Simulation summary

crystal, space group, system, method, remark, result, experiment
CoSb2-type IrN2, -, "antimony incorporated on the iridium sublattice, sublattice concentration 1/16", r²SCAN+D3(BJ)-ATM, -, calculated largest gap near EF 0.239 eV; calculated HOMO-LUMO gap 0.239 eV, -
ordered InTe0.25S0.75, "Pm, monoclinic", "neutral tellurium vacancy defect, 32-atom supercell", r2SCAN, -, calculated largest gap near EF 1.398 eV; calculated HOMO-LUMO gap 1.398 eV, -
Ga8PAs5Sb2, "Pmm2, orthorhombic", -, MS2, -, calculated largest gap near EF 0.531 eV; calculated HOMO-LUMO gap 0.531 eV, -
Ge3Si2C3, "Fmm2, orthorhombic", "neutral germanium-on-carbon antisite (site 2 of 2), 40-atom supercell", PBEsol+D3(BJ), -, calculated largest gap near EF 0.267 eV; calculated HOMO-LUMO gap 0.267 eV, -
Zn2Cd2SeTe3, "Pm, monoclinic", "neutral oxygen interstitial, 32-atom supercell", HSE06, -, calculated largest gap near EF 1.745 eV; calculated HOMO-LUMO gap 1.745 eV, -
CaY2SnO6 (calcium yttrium tin oxide), "R3, rhombohedral", -, HSE06, -, calculated largest gap near EF 5.325 eV; calculated HOMO-LUMO gap 5.325 eV, -
In2GaP3, R3, "neutral P vacancy (site 1 of 4), 24-atom cell", r2SCAN, -, calculated largest gap near EF 0.644 eV; calculated HOMO-LUMO gap 0.000 eV, -
Sr3Lu4O9 (strontium lutetium oxide), "R3, rhombohedral", -, HSE06, -, calculated largest gap near EF 4.993 eV; calculated HOMO-LUMO gap 4.993 eV, -
AlB3N4, R3m, "As substituting for N (site 2 of 4), 6.25% As", PBEsol, -, calculated largest gap near EF 1.462 eV; calculated HOMO-LUMO gap 1.462 eV, -
ordered In1.5Al0.5O3, "P-6m2, hexagonal", "nitrogen incorporated on the oxygen sublattice (next to 4 In), sublattice concentration 1/18", CAM-B3LYP, -, calculated largest gap near EF 4.627 eV; calculated HOMO-LUMO gap 4.627 eV; total spin magnetic moment of the cell 1 Bohr magnetons; highest spin moment of any atom 0.709 Bohr magnetons, -
H4CoO2Br2, "C2/m, monoclinic", "neutral krypton interstitial, 27-atom supercell", HSE06, doubtful, calculated largest gap near EF 3.631 eV, -
CaCuF5 (calcium copper fluoride), "C2/c, monoclinic", "yttrium incorporated on the calcium sublattice, sublattice concentration 1/4", WC, "not the ground state; doubtful: the moment doesn't fit the electron count, so bands are partly filled on this k-mesh", calculated largest gap near EF 5.081 eV; calculated HOMO-LUMO gap 0.000 eV, -
Ag5InF8 (silver indium fluoride), "I-4, tetragonal", -, HSEsol, -, calculated largest gap near EF 1.733 eV; calculated HOMO-LUMO gap 1.733 eV, -
Si5C7, Pm, "neutral Si vacancy (site 4 of 5), 24-atom cell", GFN1-xTB (tight binding), -, calculated largest gap near EF 0.735 eV; calculated HOMO-LUMO gap 0.735 eV, -
MgAg2SiTe4, I-42m, -, HSE06, -, calculated largest gap near EF 1.396 eV; calculated HOMO-LUMO gap 1.396 eV, -
ordered Mg0.5Zn0.5O, "Pmc21, orthorhombic", "fluorine incorporated on the oxygen sublattice (next to 3 Mg and 1 Zn), sublattice concentration 1/16", HSE06, -, calculated largest gap near EF 2.741 eV; calculated HOMO-LUMO gap 0.000 eV, "Mg0.5Zn0.5O (alloy, P63mc): band gap 4.5 eV (film)"